Calculated properties

Calculations on zinc-blende BeS (space group F-43m) with MS2 yield a lattice parameter a of 4.849 Å. In the lab, it shows a = 4.855 Å (zincblende (B3)). Calculations on GdVO4 (space group I41/amd) with vdW-DF-cx yield a lattice parameter a of 7.202 Å and a unit-cell edge length c of 6.322 Å. When it is measured, a = 7.18, c = 6.33 Å (powder XRD). With optB86b-vdW, we obtain for NiLuSi₃ (space group Cmmm, #65) a lattice parameter a of 3.884 Å, a b lattice parameter of 20.816 Å and a unit-cell edge length c of 3.883 Å. With DFT-r2SCAN, we obtain for RbPSe₆ (space group Pca2₁, #29) a lattice parameter a of 12.038 Å, a b lattice parameter of 6.975 Å and a unit-cell edge length c of 11.653 Å. Experiment gives it a = 11.776, b = 6.858, c = 11.46 Å (293 K, diffraction, on the paper's own axes). With AM05, we obtain for orthorhombic FeSi₂ a lattice parameter a of 9.756 Å, a b lattice parameter of 7.702 Å and a unit-cell edge length c of 7.733 Å. In the lab, FeSi2 (Cmce) shows a = 9.877, b = 7.8, c = 7.832 Å (300 K, neutron powder diffraction, on the paper's own axes). Calculations on Nb₃Se₅Cl₇ (space group P2₁/m, #11) with r²SCAN+rVV10 yield a lattice parameter a of 7.620 Å, a b lattice parameter of 12.661 Å, a unit-cell edge length c of 8.093 Å and a unit cell parameter beta of 106.88 °. With DFT-PBEsol, we obtain for thiospinel Rh₂CuS₄ a lattice parameter a of 9.718 Å. In the lab, it shows a = 9.72 Å (spinel). With vdW-DF-cx, we obtain for MgAgAs-type PdErSb a lattice parameter a of 6.477 Å. Experiment gives it a = 6.472 Å (single crystal, single-crystal X-ray diffraction). With revPBE+D3, we obtain for Ta₅Ge₃ (space group I4/mcm, #140) a lattice parameter a of 6.579 Å and a unit-cell edge length c of 11.921 Å. In experiments on it, a = 6.6, c = 12.01 Å (α, tetragonal). With vdW-DF3-opt2, we obtain for ZnMn₂As₂ (space group P-3m1, #164) a lattice parameter a of 3.894 Å and a unit-cell edge length c of 6.633 Å. Experimentally, it has a = 4.099, c = 6.572 Å (diffraction). Calculations on γ′-Fe₄N with optB86b-vdW yield a lattice parameter a of 3.759 Å. Experimentally, it has a = 3.802 Å (cubic, powder, in-house X-ray diffraction). Calculations on L21 AlNbNi₂ with AM05 yield a lattice parameter a of 5.922 Å. In experiments on it, a = 5.97 Å.